{"formula": "Ga5InN6", "sg": "Pm, monoclinic", "xc": "PBE", "unit cell dimension a [angstrom]": 5.682, "unit cell dimension b [angstrom]": 3.271, "c-axis length [angstrom]": 8.034, "β angle of the conventional unit cell [degrees]": 90.06}
{"formula": "AlIn2Sb3", "sg": "I-4m2, tetragonal", "case": "(100) facet, 6.9 Å film", "xc": "PBEsol+D3(BJ)", "surface formation energy [J/m²]": 0.77}
{"formula": "Al2CHf6N", "sg": "C2/m, monoclinic", "case": "V_{Al}^{0}, 30-atom cell, from the pure elements", "xc": "MACE-MPA-0 (machine-learned potential)", "defect formation energy [eV]": 2.45}
{"formula": "ordered Ga0.75Al0.25N", "sg": "P-43m, cubic", "case": "V_{Ga}^{0}, 32-atom cell", "xc": "LDA", "computed largest energy gap near the Fermi level [eV]": 1.648, "computed energy separation between the highest filled and lowest empty states [eV]": 0.301, "expt.": "Ga0.75Al0.25N (alloy, P63mc): band gap = 3.95 eV (film, 106 nm, 300 K, spectroscopic ellipsometry)"}
{"formula": "Ca3I3P", "sg": "Pm-3m, cubic", "case": "V_{I}^{0}, 28-atom cell", "xc": "LDA", "remark": "doubtful", "total spin magnetic moment of the cell [μ_B]": 0.000, "max. atomic spin moment ms [μ_B]": 0.000}
{"formula": "As3BIn2", "sg": "Imm2, orthorhombic", "case": "(100) facet, 5.9 Å film", "xc": "PBEsol", "surface formation energy [J/m²]": 0.54}
{"formula": "ordered ZrGe0.5Si0.5O4", "sg": "Cmm2, orthorhombic", "case": "V_{Zr}^{0} (site 2 of 2), 24-atom cell, from the pure elements", "xc": "PBE", "defect formation energy [eV]": 14.68}
{"formula": "SnP2O7", "sg": "P-1", "case": "As substituting for O (site 5 of 7), 1 in 28", "xc": "PBE", "mean separation between the doped site and its nearest neighbour (NN) [angstrom]": 2.277, "ΔV_atom/V_atom [%]": 2.657}